Computed values

| crystal | space group | case | theory | remark | result | experimental value |
|---|---|---|---|---|---|---|
| PbFCl-type strontium fluorochloride | - | - | vdW-DF3-opt2 | - | average volume per atom 19.4 Å³ per atom | volume = 19.74 Å³/atom (diffraction) |
| rhombohedral LaAlO3 | R-3c | - | r²SCAN | - | bulk modulus 202 GPa | bulk modulus = 190 GPa |
| dicalcium nitride | R-3m, #166 | - | vdW-DF2 | - | E_f -0.94 eV/atom | - |
| SrBi2O6 | P-31m, #162 | - | HSE06, corrected for spin-orbit coupling | - | theoretical direct gap Eg^dir 3.08 eV | - |
| alpha-tin selenide | Pnma, #62 | - | r2SCAN+D3 | - | average volume per atom 27.2 Å³ per atom | SnSe (Fm-3m): volume = 27.27 Å³/atom (diffraction) |
| TlCl | Pm-3m | on the r2SCAN+rVV10 structure | mBJ | - | theoretical direct gap Eg^dir 3.03 eV | smallest direct gap = 3.42 eV |
| Er2CdS4 | Fd-3m | - | PBE0 | 4f levels left out | theoretical direct gap Eg^dir 2.78 eV | optical gap = 1.8 eV (spinel, approximate, optical absorption) |
| EuRu4Sb12 | Im-3, #204 | - | HSE06+D3 | - | total magnetic moment per atom 0.41 Bohr magnetons per atom | saturation moment per atom = 0.365 μB (filled skutterudite, polycrystal, 2.1 K, saturated above 1 T) |
| lithium tetraborate | I41cd, #110 | - | optB88-vdW, Reuss's bound, as under hydrostatic pressure | - | bulk modulus 39 GPa | - |
| Ag8SiS6 | Pna21, #33 | - | BEEF-vdW | it relaxed far from the starting structure | a-axis lattice constant 15.390 Å; unit-cell parameter b 7.668 Å; c lattice constant 10.796 Å | a = 15.058, b = 7.436, c = 10.541 Å (298 K, powder XRD, on the paper's own axes) |
| Mg7Si4O14(OH)2 | C2, #5 | - | r2SCAN0 | - | theoretical direct gap Eg^dir 7.87 eV | - |
| half-Heusler MnPtSn | F-43m, #216 | - | HSE | - | E_f -0.63 eV/atom | - |
| orthorhombic lanthanum gallate | - | based on the r2SCAN crystal structure | QSGW with the vertex | - | theoretical band gap 6.91 eV | band gap = 4.4 eV |
| CaTaO2N | Pmc21 | on the r2SCAN structure | G₀W₀@r2SCAN | - | theoretical band gap 2.92 eV | CaTaO2N (perovskite, Pnma): optical gap = 2.4 eV (powder, 298 K, diffuse reflectance onset) |
| Pt | Fm-3m | - | optB88-vdW | - | C33 298 GPa; C44 52.8 GPa; C66 52.8 GPa | C44 = 76.5 GPa (fcc) |
| osmium digermanide | C2/m, #12 | - | revPBE+D3 | - | E_f -0.17 eV/atom | - |
| olivine Tm2ZnS4 | - | based on the r2SCAN crystal structure | PBE0 | 4f levels left out | theoretical direct gap Eg^dir 4.07 eV | band gap = 3.6 eV (olivine type) |
| barium manganese fluoride | Cmc21, #36 | - | GGA-PBE | - | Mn spin moment 4.11 Bohr magnetons | ordered moment = 4.8 μB (for Mn, neutron diffraction) |
| C15 Laves phase CeIr2 | - | - | revPBE | - | average volume per atom 18.7 Å³ per atom | - |
| LiCrGe2O6 pyroxene | - | - | r2SCAN+D3 | - | E_f -2.09 eV/atom | - |
| α-sodium molybdate | - | - | revPBE | - | a-axis lattice constant 9.370 Å | a = 9.108 Å (spinel, 298 K) |
| Cs2CuCl4 | Pnma | - | revTPSS | in its own antiferromagnetic order | total magnetic moment per atom 0.00 Bohr magnetons per atom | Cs2CuCl4 (tetragonal layered, I4/mmm): saturation moment per atom = 0.1557 μB (in the basal plane, 2 K, SQUID magnetization) |
| zinc-blende beryllium sulfide | F-43m, #216 | - | PBE0 | - | a-axis lattice constant 4.855 Å | a = 4.853 Å (zincblende) |
| EuZn2P2 | P-3m1, #164 | - | HSEsol | - | theoretical band gap 0.49 eV | - |
| rutile iron(II) fluoride | - | - | B3LYP | - | theoretical band gap 3.84 eV | - |
| hübnerite (manganese tungstate) | - | - | SCAN | - | Mn spin moment 4.07 Bohr magnetons | ordered moment = 4.42 μB (for Mn) |
| cubic cesium tin chloride | Pm-3m, #221 | - | rVV10 | - | average volume per atom 34.7 Å³ per atom | volume = 33.35 Å³/atom (diffraction) |
| Cs2CdGe3S8 | P212121 | - | r2SCAN+rVV10 | - | binding energy per atom relative to free atoms 3.67 eV/atom | - |
| Ta4AlC3 | P63/mmc, #194 | - | RPBE | - | a-axis lattice constant 3.117 Å; c lattice constant 24.801 Å | a = 3.11, c = 24.12 Å (α (413 MAX phase)) |
| argyrodite-type Ag7AsS6 | - | - | HSEsol | - | E_f -0.16 eV/atom | formation enthalpy = -201.9 kJ/mol (powder, 298 K, EMF with solid electrolyte) |
| YNiSb | F-43m, #216 | - | GGA-PBEsol | - | average volume per atom 20.5 Å³ per atom | volume = 20.96 Å³/atom (diffraction) |
| TmZn | Pm-3m | - | r²SCAN | - | rigidity modulus μ of the isotropic aggregate 41.6 GPa; Young's modulus (isotropic average) 105 GPa; isotropic transverse contraction ratio 0.259; C11 108 GPa; C12 55.1 GPa; C13 55.1 GPa | shear modulus = 38.1 GPa (single crystal, 300 K, Hill average of measured single-crystal elastic constants), Young's modulus = 97 GPa (single crystal, 300 K, Hill average of measured single-crystal elastic constants), Poisson's ratio = 0.27 (single crystal, 300 K, Hill average of measured single-crystal elastic constants), C11 = 103 GPa (300 K), C12 = 55.23 GPa (300 K) |